DFT results

r2SCAN predicts that BaAuMg2Si (space group I4mm) (same cell size and shape as BaAuIn2Si) has a resistivity at 300 K of 20.4 μΩ cm.
HSE06 gives BaCoS2O8 (space group C2/m) a lattice constant a of 8.364 Å, a lattice constant b of 5.220 Å, a lattice constant c of 7.849 Å, a density of 3.777 g/cm³, a mean distance to the nearest neighbour of 1.621 Å and a β of the conventional cell of 94.93 °.
r2SCAN predicts that Ir2Ga3 (space group P-3m1) has a volume of 15.7 Å³ per atom.
r2SCAN predicts that LiCa2La3Co3Cu3 (space group C2) has a calculated band gap of 0.00 eV.
HSE06 predicts that CoAuAg2 (space group R3m) has a volume of 16.6 Å³ per atom.
PBEsol gives NaSnAs (space group P3m1) (remark: without LO-TO splitting) a top optical phonon of 218 cm⁻¹.
PBEsol gives rubidium hexachlorostannate (space group R-3) a static permittivity of 7.8.
PBEsol gives Li4HF3 (space group Pm-3m) a volume of 8.1 Å³ per atom.
PBEsol predicts that NaScSSe (space group P3m1) (remark: doubtful) has a hole mass (harmonic mean over directions) of 0.428 m_e.
BEEF-vdW gives MgHfAgZn (space group F-43m) a density of states within about 0.2 eV of the Fermi level of 0.422 states/eV per atom, a mean Fermi velocity of 6.269 10⁵ m/s, a shear modulus (Hill average) of 37.68 GPa, a Young's modulus (Hill average) of 98.80 GPa, an elastic constant C11 of 113.3 GPa and an elastic constant C12 of 73.99 GPa.
PBEsol predicts that RbMoSO6 (space group P312) has a density of states within about 0.2 eV of the Fermi level of 0.258 states/eV per atom and a spin polarisation near the Fermi level of 11.55 %.
PBEsol gives ZrTiZn (space group P4/nmm) (same cell size and shape as ZrTiCu) a density of states within about 0.2 eV of the Fermi level of 1.058 states/eV per atom, a Drude plasma energy (mean over directions) of 3.878 eV, a Drude plasma energy (in the basal plane) of 4.339 eV, a Drude plasma energy (along c) of 2.733 eV, a resistivity times mean free path, ρλ (mean over directions) of 10.10 10⁻¹⁶ Ω m² and a resistivity times mean free path, ρλ (in the basal plane) of 8.224 10⁻¹⁶ Ω m².
PET-MAD-S 1.6 (machine-learned potential) predicts that Rb2LuScS4 (space group P-3m1) (remark: without LO-TO splitting) has a top optical phonon of 349 cm⁻¹.
MACE-MPA-0 (machine-learned potential) gives MgSbS (space group Pmn2_1) a lowest optical phonon at the zone centre (negative if imaginary) of 34.49 cm⁻¹.
r2SCAN gives BaLa2ZnTe5 (space group I4/mcm) an energy of formation of -1.60 eV per atom.
HSE06 gives KAlGeO4 (space group I-4) a volume of 16.3 Å³ per atom.
PET-MAD-S 1.6 (machine-learned potential) predicts that Nb5Ni (space group Cmmm) (at 10 GPa) has a volume of 15.8 Å³ per atom. In the lab, Nb5Ni (Fd-3m) at ambient pressure shows a volume of 16.44 Å³/atom (diffraction).
r2SCAN gives Fr2NaGaCl3F3 (space group Fmm2) (remark: doubtful: the cell and its end members may not have kept one structure) an energy of mixing from Fr2NaGaF6 and Fr2NaGaCl6 in the Fm-3m structure of 55.16 meV/atom.
Hartree-Fock+SOC predicts that AgLiHgSiTe4 (space group I-4) has an elastic constant C33 of 39.62 GPa, an elastic constant C44 of 16.76 GPa, a Poisson's ratio (Hill average) of 0.280, a longitudinal speed of sound in a polycrystal of 3.078 km/s, a transverse speed of sound in a polycrystal of 1.703 km/s and an elastic Debye temperature of 173.9 K.
PBEsol gives CsTl2I3 (space group P-3m1) a static permittivity of 11.9.
PBEsol gives TaNb2Au6 (space group R-3m) a volume of 16.8 Å³ per atom.
HSE12s predicts that Ta2Nb4CN2 (space group C2) has a density of states within about 0.2 eV of the Fermi level of 0.266 states/eV per atom.
r2SCAN gives WCuNi2 (space group I-4m2) a resistivity times mean free path, ρλ (in the basal plane) of 8.118 10⁻¹⁶ Ω m² and a resistivity times mean free path, ρλ (along c) of 28.25 10⁻¹⁶ Ω m².
LDA predicts that WMnCrAl (space group F-43m) has a density of states within about 0.2 eV of the Fermi level of 1.047 states/eV per atom, a mean Fermi velocity of 2.124 10⁵ m/s, a spin polarisation near the Fermi level of -41.08 % and a largest spin moment on one atom of 0.976 μB.
HSE06 gives PdIn (space group P6/mmm) a density of states within about 0.2 eV of the Fermi level of 0.377 states/eV per atom.
LDA gives ScPdSn (space group F-43m) (same cell size and shape as ScNiSn) a density of states within about 0.2 eV of the Fermi level of 0.897 states/eV per atom and a mean Fermi velocity of 3.396 10⁵ m/s.
SevenNet-l3i5 (machine-learned potential) predicts that MgZn2Te3 (space group Cmc2_1) has a volume of 31.3 Å³ per atom.
r2SCAN gives NbPdAl (space group I4mm) (same cell size and shape as NbPdGa) a mean distance to the nearest neighbour of 2.650 Å and a mean distance from the Al site to its 12 nearest neighbours of 2.762 Å.
PBEsol gives Ta2HfMoP4 (space group Pmm2) (remark: without LO-TO splitting) a top optical phonon of 391 cm⁻¹.
r²SCAN+D3(BJ) gives ZrNbSe4 (space group P2/m) a density of states within about 0.2 eV of the Fermi level of 0.428 states/eV per atom.
optPBE-vdW gives ZrV5Ga2N2 (space group Amm2) a volume of 12.9 Å³ per atom.
DD-r²SCANH gives Cs2ZnO2 (space group I4/mmm) a calculated band gap of 4.87 eV.